Calculated properties

[PBE+D3(BJ)] Ga2Al2As3Bi (space group Pm, No. 6), -1% axial strain in the [100] direction: cell volume per atom = 24.9 Å³/atom
[DFT (PBEsol)] Li2CdSiO4 (space group C2/m), +2.4% biaxial strain in the (001) plane: cell volume per atom = 10.0 Å³/atom; vs measured: unstrained Li2CdSiO4 (Pnma): volume 11.11 Å³/atom (diffraction)
[DFT (PBE)] CsCdF2I (space group Pmmm, No. 47), biaxial ε∥ = +0.5%, (001) plane: cell volume per atom = 27.9 Å³/atom
[PBE+U] CdNi3Mn4O12 (space group Im-3, No. 204): cell volume per atom = 9.8 Å³/atom
[PET-MAD-S 1.6+D3(BJ) (machine-learned potential)] InAlO3 (space group R3c, No. 161): cell volume per atom = 10.1 Å³/atom
[SCAN] AgPd2Sn (space group F-43m): cell volume per atom = 16.6 Å³/atom
[DFT (PBEsol)] AlN (space group F-43m, No. 216): cell volume per atom = 10.5 Å³/atom; vs measured: AlN (P63mc): volume 10.43 Å³/atom (diffraction)
[DFT (PBE)] L10 NiFe (space group P4/mmm, No. 123): cell volume per atom = 11.4 Å³/atom; vs measured: volume 11.49 Å³/atom (diffraction)
[CHGNet 0.3.0+D3(BJ) (machine-learned potential)] HfZrSe4 (space group P21/m) (remark: doubtful: it relaxed to a cell whose proportions differ from the given one's by over 8%): cell volume per atom = 22.5 Å³/atom
[PET-MAD-S 1.6 (machine-learned potential)] shandite-type Pd3Pb2S2, -2% axial strain in the [11-20] direction: cell volume per atom = 20.7 Å³/atom
[MACE-MPA-0 (machine-learned potential)] Sn4GeSiO8 (space group P3m1): cell volume per atom = 16.7 Å³/atom
[SevenNet-l3i5 (machine-learned potential)] CdMnSeTe (space group Cm, No. 8), +1.5% axial strain in the [100] direction: cell volume per atom = 30.8 Å³/atom
[DFT (PBEsol)] RhCoPt2 (space group C2/m, No. 12), +2% axial strain in the [001] direction: cell volume per atom = 13.9 Å³/atom
[DFT (PBE)] TiVO4 (space group Pc, No. 7), biaxial ε∥ = +2.25%, (001) plane: cell volume per atom = 10.8 Å³/atom
[DFT (PBE)] SnO2 (space group P42/nmc): cell volume per atom = 12.1 Å³/atom; vs measured: SnO2 (P42/mnm): volume 11.92 Å³/atom (diffraction)
[PET-MAD-S 1.6+D3(BJ) (machine-learned potential)] BiSbSTe2 (space group R3m, No. 160): cell volume per atom = 30.5 Å³/atom